Calculated properties

Within PBEsol, the (001) surface of ZrFe4Si2 in P42/mnm (9.2 Å film) is found to have an electronic density of states near the Fermi level (within about 0.2 eV) of 0.951 states/eV per atom, a spin polarization ratio near the Fermi energy of -2.92 % and a largest single-site spin moment (m_max) of 2.121 μ_B.
Within r²SCAN, the NbW5Mo4 (110) surface in P4/mmm, No. 123 (8.9 Å slab) (remark: doubtful) is found to have an electronic density of states near the Fermi level (within about 0.2 eV) of 0.706 states/eV per atom.
Within r²SCAN, the VSnS4 (110) surface in Imma, No. 74 (4.9 Å slab) is found to have an electronic density of states near the Fermi level (within about 0.2 eV) of 0.266 states/eV per atom and a largest single-site spin moment (m_max) of 0.508 μ_B.
In experiments on MnNi3 (Pm-3m), the ordered moment is 3.5 μB (for Mn, roughly). Within HSE06, MnNi3 in I4/mmm is found to have an electronic density of states near the Fermi level (within about 0.2 eV) of 0.287 states/eV per atom, a spin polarization ratio near the Fermi energy of -25.13 % and a largest single-site spin moment (m_max) of 3.867 μ_B.
Within r²SCAN, the Zr2Ni2In (110) surface in Cmmm, No. 65 (15.0 Å slab) is found to have an electronic density of states near the Fermi level (within about 0.2 eV) of 0.778 states/eV per atom.
Within PBEsol, the TaV2Ge6 (001) surface in C222, No. 21 (6.6 Å slab) is found to have an electronic density of states near the Fermi level (within about 0.2 eV) of 0.875 states/eV per atom, a spin polarization ratio near the Fermi energy of 1.11 % and a largest single-site spin moment (m_max) of 1.156 μ_B.
the Sn2HgBi2 (100) surface in P-1, No. 2 (4.4 Å slab) was studied in SCAN+rVV10 (remark: doubtful), where its electronic density of states near the Fermi level (within about 0.2 eV) equals 0.560 states/eV per atom.
Within r²SCAN+rVV10, the Zr3CoAl3Sn2 (10-10) surface in P-62m, No. 189 (18.1 Å slab) is found to have an electronic density of states near the Fermi level (within about 0.2 eV) of 0.389 states/eV per atom, a spin polarization ratio near the Fermi energy of 6.84 % and a largest single-site spin moment (m_max) of 1.078 μ_B.
Within r²SCAN, the YSc2Pd3 (110) surface in P4/mmm, No. 123 (4.7 Å slab) is found to have an electronic density of states near the Fermi level (within about 0.2 eV) of 0.729 states/eV per atom.
Within r²SCAN+D3(BJ)-ATM, the Hg2NbF6 (10-10) surface in P-31m, No. 162 (17.3 Å slab) is found to have an electronic density of states near the Fermi level (within about 0.2 eV) of 0.103 states/eV per atom.
A (11-20) slab of CaLa2P (approximately 8 Å thick, indexed in the ordered unit cell, with Mg on the outermost Ca sites) was studied in LDA, where its electronic density of states near the Fermi level (within about 0.2 eV) equals 1.261 states/eV per atom.
The (001) surface of Ba2AgO4 in I4/mmm (6.4 Å film) was studied in optB86b-vdW (remark: doubtful: the average over energy may be far from the value at the Fermi level itself, and can even change the other way), where its electronic density of states near the Fermi level (within about 0.2 eV) equals 0.578 states/eV per atom.